First-principles data

TlCl (Fm-3m)
functional: PBEsol
calculated energy band gap: 2.36 eV
measured: TlCl (Pm-3m): band gap = 3.2 eV (single crystal, luminescence excitation spectra)

ordered HgS0.5Se0.5 (Cm), (010) surface, 8.5 Å film
functional: PBEsol
electron affinity (EA): 4.65 eV

ordered Al0.5Ga0.5Sb (P-4m2)
functional: PBE
ω_max(Γ) of the simulation cell: 315.7 cm-1
ΔH_mix relative to GaSb (F-43m) and AlSb (F-43m): 3.593 meV/atom

HfSSe (Cm)
functional: PBE0@PBE
calculated energy band gap: 1.94 eV

HgCd5S3Te3 (Pm)
functional: revPBE+D3(BJ)
CBM effective mass: 0.07 m₀

potassium titanium sulfide KTiS2 (R-3m)
functional: SevenNet-l3i5 (machine-learned potential)
cell volume per atom: 21.2 Å³/atom

molybdenum trioxide-II, N_O (2-fold site), 16.7% N
functional: rev-vdW-DF2
total magnetic moment per cell: 0.999 Bohr magnetons
largest local spin magnetic moment μ_spin: 0.543 Bohr magnetons

BiSbTe3, Pb_Sb in a sheet, under +3% of biaxial strain in its plane, 25% Pb
functional: LDA
vacuum work function: 5.46 eV

CSi7 (P-4m2), V_Si⁰ (site 2 of 4), 32-atom cell
functional: r2SCAN
remark: doubtful
N(E) within ~0.4 eV of EF: 0.137 states/eV per atom

bismuth arsenide (BiAs), film with its surfaces parallel to the (100) planes, about 11 Å thick
functional: PBE
N(E) within ~0.2 eV of EF: 0.138 states/eV per atom

brookite titanium dioxide
functional: optB88-vdW
remark: doubtful: it includes the strain energy of another functional's geometry
formation energy from the elements: -3.43 eV per atom
measured: formation enthalpy = -941.8 kJ/mol, or -3.254 eV/atom (brookite, 298 K)

Bi2O2Se (I4/mmm), (101) surface, 3.7 Å film
functional: HSE06@PBE
calculated Eg (direct): 2.720 eV